DFT results

We ran DFT (PBEsol) on trigonal Sn2PbSe3 (P-3m1) (-1.5% uniaxial deformation along [0001]) and found that its volume per atom is 26.9 A^3/atom.
We ran DFT (PBE) on trigonal CdBeO2 (P3m1) and found that its volume per atom is 11.5 A^3/atom.
When rhombohedral MgGeN2 (R3m) is calculated with PBE+D3(BJ), the volume per atom is 12.3 A^3/atom.
When Ni (Fm-3m) is calculated with DFT (r2SCAN), the volume per atom is 10.5 A^3/atom. In experiments on Ni (Fm-3m), the volume is 10.94 Å³/atom (diffraction).
We ran PET-OMAD-S (machine-learned potential) on wurtzite MgSe and found that its volume per atom is 26.1 A^3/atom.
When orthorhombic Al2Ga2P3As (Amm2) is calculated with PBEsol+D3, the volume per atom is 20.8 A^3/atom.
We ran vdW-DF-cx on trigonal ScGe2InTe5 (P3m1) and found that its volume per atom is 29.1 A^3/atom.
When trigonal Zn2SSe (P3m1) is calculated with PW91, the volume per atom is 21.6 A^3/atom.